When Fe4Sn3 [I4/mmm, #139] is calculated with DFT-HSE06, the volume is 18.1 Å³/atom.
When TaB2F8 [C2/m, #12] is calculated with DFT-HSE06 (remark: doubtful: a missing or small moment may come from starting with too little spin, or none), the density of states N(E) averaged over approximately E_F ± 0.4 eV is 0.254 states/eV per atom.
When WPtAg [P4/nmm, #129] is calculated with DFT-PBEsol, the density of states N(E) averaged over approximately E_F ± 0.2 eV is 0.403 states/eV per atom.
When AuPd2Sn2Sb [R-3m, #166] is calculated with PET-OMAD-S (machine-learned potential), the volume is 21.3 Å³/atom.
When Al4NPAs2 [Amm2, #38] is calculated with OFR2 (remark: doubtful: it includes the strain energy of another functional's geometry), the enthalpy of formation is -0.57 eV/atom.
We ran DFT (LDA) on SrAu2As2 [I4/mmm] (on the lattice of SrPd2As2) and found that its theoretical band gap E_g is 0.00 eV.
When tetragonal Rh2CoSb is calculated with PBEsol+SOC, the density of states N(E) averaged over approximately E_F ± 0.2 eV is 0.618 states/eV per atom, the maximum local spin moment is 1.626 μB and the maximum absolute m_orb over all atomic sites is 0.145 μB. Measurements on Rh2CoSb (I4/mmm) find an ordered moment of 1.95 μB (single crystal, for Co, 25 K, XMCD sum rules).
When Y2Se3 [C2/c, #15] is calculated with r2SCAN+SOC, the enthalpy of formation is -2.19 eV/atom.
We ran DFT-r2SCAN on cubic BaZrO3 (sheared by +4.5% between the [110] and [001] axes) and found that its strain energy is 8.559 meV/atom and its σ_shear is 4.100 GPa.
We ran DFT-HSE06 on SrTiV2O8 [P-3m1, #164] and found that its mass per unit volume is 3.467 g/cm^3, its average nearest-neighbor distance ⟨d_NN⟩ is 1.782 Å, its a-axis length is 5.485 Å, its cell parameter along the c axis is 6.717 Å and its ⟨d⟩ from the Ti site to its 6 NNs is 1.934 Å.
When SrPdAu4 [F-43m, #216] is calculated with DFT-r2SCAN, the a-axis length is 7.838 Å, the mass per unit volume is 13.55 g/cm^3 and the average nearest-neighbor distance ⟨d_NN⟩ is 2.922 Å.
We ran DFT-PBEsol on Hg3Al3S3IBr2 [P31m, #157] and found that its volume is 27.7 Å³/atom.
When SnGeTe [P4/nmm] is calculated with MS-PBEl, the density of states N(E) averaged over approximately E_F ± 0.2 eV is 0.403 states/eV per atom.
We ran HSEsol on MgYPt4 [F-43m, #216] and found that its theoretical band gap E_g is 0.00 eV.
We ran WC on YCu2Zn3 [P6/mmm] and found that its theoretical band gap E_g is 0.00 eV.
When BeCu2Cl4 [I-42m, #121] (external pressure of 8 GPa) is calculated with DFT-HSE06, the theoretical band gap E_g is 4.30 eV.
When La2OS2 [Ibam, #72] is calculated with evGW0@r2SCAN, the theoretical band gap E_g is 2.20 eV.
We ran DFT-HSE06 on Rb2K2BeP2 [R3m, #160] and found that its theoretical band gap E_g is 1.66 eV.
When SrMg2InGe [I4mm, #107] is calculated with DFT-PBEsol, the K_0 is 44 GPa.
We ran DFT-PBEsol on Na2GeMoN4 [I-4, #82] (+0.8% uniaxial deformation along [001]) and found that its minimum optical phonon frequency ω_min at the Γ point (imaginary modes negative) is 129.2 cm⁻¹, its average high-frequency dielectric constant is 5.644, its long-wavelength refractive index n_∞ averaged over polarisation directions is 2.376 and its optical anisotropy Δn (n_e − n_o) is 0.036.
We ran PET-OMat-S (machine-learned potential) on ZnCd5Se6 [P31m, #157] and found that its directionally averaged lattice thermal conductivity κ_L at 300 K is 4.946 W/m·K, its phonon thermal conductivity perpendicular to the c-axis at 300 K is 4.796 W/m·K, its κ_L,c(300 K) is 5.246 W/m·K and its isotropic average of the lattice thermal conductivity tensor at 300 K in the absence of isotopic disorder is 5.001 W/m·K.
We ran TM on Y2ScInN4 [Cmmm] (-1.2% biaxial strain in the (001) plane) and found that its volume is 13.2 Å³/atom.
When LaPdGaZn [R3m, #160] is calculated with PET-OMAD-S (machine-learned potential), the K_0 is 70 GPa.
When BaPbHf2O6 [Imm2, #44] is calculated with SG4, the theoretical band gap E_g is 3.55 eV.
We ran HSE06+D3(BJ) on F [I4/m, #87] (external pressure of 2 GPa) and found that its minimum optical phonon frequency ω_min at the Γ point (imaginary modes negative) is -62.63 cm⁻¹.
When SrAuGe3 [I4mm, #107] is calculated with optB88-vdW, the density of states N(E) averaged over approximately E_F ± 0.2 eV is 0.309 states/eV per atom.
We ran DFT (LDA) on Sc2RhPt [P4/mmm, #123] and found that its density of states N(E) averaged over approximately E_F ± 0.2 eV is 0.566 states/eV per atom and its average v_F is 5.228 10⁵ m/s.
When Zn2Sn2AsBiSb2 [C2, #5] is calculated with r2SCAN+SOC, the theoretical band gap E_g is 0.00 eV.
We ran PET-MAD-S 1.6 (machine-learned potential) on Rb3TaTe2Po2 [Fmm2, #42] and found that its Γ-point frequency of the computational cell's topmost phonon branch is 214.9 cm⁻¹.
We ran r2SCAN+D3(BJ) on WMo2S4Te2 [Cm, #8] and found that its volume is 20.5 Å³/atom.
We ran HSE06+BSE on Ba2AlNbO6 [Fm-3m, #225] and found that its electron–hole binding energy of the lowest direct excitonic state is 0.787 eV and its 589 nm refractive index with excitonic contributions included is 2.263.
When BaSn2O3 [C2/c, #15] is calculated with DFT-r2SCAN, the minimum first-shell distance around Ba is 2.638 Å and the largest Ba–ligand distance in the first coordination shell is 2.703 Å.